DFT results

BaSn2Te3 (space group P-3m1) | BLYP | effective mass of electrons 0.19 m_e
CuGeP₂ (space group I4̄2d) | r²SCAN (remark: without LO-TO splitting) | maximum zone-center phonon frequency (no LO-TO splitting) 363 cm^-1
CdLa2N2 (space group I4/mmm) | PET-MAD-S 1.6 (machine-learned potential) (remark: doubtful: it relaxed to a cell whose proportions differ from the given one's by over 8%) | K0 67 GPa
intermetallic Hf₂Pd₃Ag (space group P4mm), uniaxial [001] strain of +1%, laterally clamped | MS2 | theoretical band-gap energy 0.0 eV
intermetallic MgAgSn (space group F4̄3m) | r2SCAN+SOC | mean density of states in a window of roughly ±0.2 eV centred on EF 0.346 states/eV per atom | avg. Fermi velocity vF 9.908 10⁵ m/s
Au₆BSn₂ (space group Fm3̄m), at the lattice parameters of Ni₆BSn₂ | r²SCAN (remark: doubtful) | mean density of states in a window of roughly ±0.2 eV centred on EF 0.312 states/eV per atom
intermetallic Y₂Ru₂Zn (space group Immm), [010]–[100] shear strain: +3.6% | HSE | theoretical band-gap energy 0.0 eV
PbSnSeS (space group Pmm2) | LDA (remark: without LO-TO splitting) | maximum zone-center phonon frequency (no LO-TO splitting) 203 cm^-1
Mg4ZnO5 (space group R-3m) | GGA-PBEsol | Debye characteristic temperature from elastic data 784.4 K
Cs₂SeF₂Cl₄ (space group I4/mmm), +2.25% strain applied along the [110] axis | WC | average volume per atom 29 A^3/atom
CdHg3Te3Se (space group Cm) | HSE (remark: doubtful: it includes the strain energy of another functional's geometry) | energy of mixing ΔE_mix (reference states: CdHg₃Se₄ and CdHg₃Te₄, both in space group I4̄2m) 6.412 meV per atom
SnGeO₄ (space group I4̄m2), -0.8% biaxial strain parallel to (001) | optB86b-vdW | elastic strain energy 1.313 meV per atom | half-trace of the in-plane stress tensor (compression negative) -1.949 GPa
Sr₂Ca₂Zn₂Bi₃As (space group Cm) | GGA-PBEsol | polycrystalline shear modulus in the Voigt-Reuss-Hill approximation 25.23 GPa | polycrystalline Young's modulus (Hill) 62.31 GPa | largest normal-mode wavenumber at the simulation cell's Brillouin-zone center 232.9 cm^-1 | energy of mixing ΔE_mix (reference states: SrCaZnAs₂ and SrCaZnBi₂, both in space group Cmc21) 8.944 meV per atom | ν (Hill average) 0.235 | vL (polycrystal) 3.401 km/s
YGaN₂ (yttrium gallium nitride) (space group P3m1) | PET-OMat-S (machine-learned potential) | polycrystalline shear modulus in the Voigt-Reuss-Hill approximation 33.84 GPa | polycrystalline Young's modulus (Hill) 92.77 GPa | single-crystal elastic constant C11 167.9 GPa | single-crystal elastic constant C12 92.13 GPa | single-crystal elastic constant C13 96.53 GPa | single-crystal elastic constant C33 172.3 GPa
Au2Cu2SnIn (space group I4mm) | HSE | mean density of states in a window of roughly ±0.2 eV centred on EF 0.238 states/eV per atom
ZnCdS₂ (zinc cadmium sulfide) (space group P4̄m2) | GGA-PBEsol | average volume per atom 22 A^3/atom
Na₂GeBr₂Cl₂ (space group Cmmm) | revTPSS (remark: doubtful: the cell and its end members may not have kept one structure) | energy of mixing ΔE_mix (reference states: Na₂GeBr₄ and Na₂GeCl₄, both in space group Cmmm) -6.938 meV per atom
cubic perovskite SrFeO₃, +1.5% strain applied along the [001] axis | r2SCAN+SOC | mean density of states in a window of roughly ±0.2 eV centred on EF 0.167 states/eV per atom | maximum local spin moment 3.366 μB | max. abs. orbital moment on a single atom 0.013 μB [observed: unstrained SrFeO3 (perovskite, Pm-3m): ordered moment = 2.7 μB (for Fe, 77 K, helical spin structure)]
SiGe (space group Pmma) | GGA-PBEsol (remark: without LO-TO splitting) | maximum zone-center phonon frequency (no LO-TO splitting) 479 cm^-1 [observed: Si0.5Ge0.5 (diamond-type random alloy, Fd-3m): highest zone-centre phonon = 490 cm⁻¹ (film, 300 K, Raman scattering)]
Pd₄GeSi (space group P4/mmm) | GGA-PBEsol | single-crystal elastic constant C44 54.23 GPa | ν (Hill average) 0.354 | vL (polycrystal) 5.103 km/s | transverse wave speed cT in a polycrystalline solid 2.423 km/s | Debye characteristic temperature from elastic data 324.7 K
CdZn₃Se₂Te₂ (space group Pm), -2.4% biaxial strain parallel to (010) | DD-r2SCANH | theoretical band-gap energy 1.8 eV
intermetallic BaMgAu₂Sn (space group I4̄m2) | SevenNet-0 (machine-learned potential) (remark: without LO-TO splitting) | maximum zone-center phonon frequency (no LO-TO splitting) 175 cm^-1
Zr₂CN₄ (space group P3̄m1) | DD-RSH-CAM | theoretical band-gap energy 3.4 eV
intermetallic Ti₄Mo (space group C2/m) | PET-OMAD-S (machine-learned potential) | average volume per atom 16 A^3/atom